Simulation summary

Calculations on FeMn (P4/mmm) ((100) plane strained biaxially by -1.5%) with PET-OMat-S (machine-learned potential) yield a volume of 10.9 Å³ per atom. With DFT-PBEsol, we obtain for cubic perovskite lanthanum aluminium oxide (-1.5% [111] uniaxial strain) an energy relative to the unstrained cell of 3.080 meV/atom and a uniaxial stress, positive in tension of -5.846 GPa. With DFT-PBE, we obtain for GeSnSTe (R3m) a hole mass (harmonic mean over directions) of 0.170 m_e. With RPBE, we obtain for a sheet of VFeI6 a work function of 5.56 eV. Calculations on Ga4P2AsSb (Cm) (+1.5% shear deformation between [100] and [010]) with PBEsol+D3(BJ) yield an energy relative to the unstrained cell of 0.539 meV/atom and a shear stress of 0.512 GPa. With DFT-PBE, we obtain for ZrWS4 (I-4) a computed band gap of 0.00 eV. Measurements on unstrained RuS2 (laurite, Pa-3) find a density of 6.43 g/cm³. Calculations on pyrite-type ruthenium(IV) sulfide (Pa-3) ((001) plane strained biaxially by +0.75%) with DFT (r2SCAN) yield a density of 6.070 g/cm³, a mean distance to the nearest neighbour of 2.247 Å, a shortest distance from S to its first shell of neighbours of 2.190 Å, a longest distance from S to its first shell of neighbours of 2.375 Å and a strain normal to the (001) plane of -0.198 %. With DFT-PBE, we obtain for Ge2NBr (Pmn21) (remark: doubtful) a hole mass (harmonic mean over directions) of 0.885 m_e. Calculations on SnSi5Ge6 (Cm) with DFT-PBE yield a hole mass (harmonic mean over directions) of 0.097 m_e. With hybrid DFT (HSE06), we obtain for PbAs2O6 (P-31m) (at p = 2.5 GPa) a computed band gap of 3.68 eV. With DFT (LDA), we obtain for NiPdSi2 (Pmn21) ((010) plane strained biaxially by -1%) a volume of 12.9 Å³ per atom. With MACE-MPA-0 (machine-learned potential), we obtain for In6PAs4Sb (R3) (-1% [1-100] uniaxial strain) an energy relative to the unstrained cell of 0.527 meV/atom and a uniaxial stress, positive in tension of -0.563 GPa. With PBE+D3(BJ), we obtain for tetradymite-type Sb2SeTe2 (R-3m) (biaxially strained by +2% in the (0001) plane, cell otherwise fixed) a mean distance to the nearest neighbour of 3.012 Å, a shortest distance from Se to its first shell of neighbours of 3.023 Å and a longest distance from Se to its first shell of neighbours of 3.023 Å. Calculations on a sheet of AsSbSeTe2 with DFT-PBE yield an energy of formation of -0.11 eV per atom. In experiments on TiO2 (P42/mnm), the formation enthalpy is -943.9 kJ/mol, or -3.261 eV/atom (298 K, CODATA review of thermochemical data). With DFT-PBE, we obtain for rutile titanium(IV) oxide an energy of formation of -3.02 eV per atom. With DFT-PBE, we obtain for Ba2Sr2MoRuO8 (Amm2) (+1% biaxial strain in the (001) plane) a lattice constant a of 5.650 Å, a lattice constant b of 5.654 Å, a lattice constant c of 13.19 Å, a density of 6.106 g/cm³, a mean distance to the nearest neighbour of 2.175 Å and a shortest distance from Mo to its first shell of neighbours of 1.946 Å.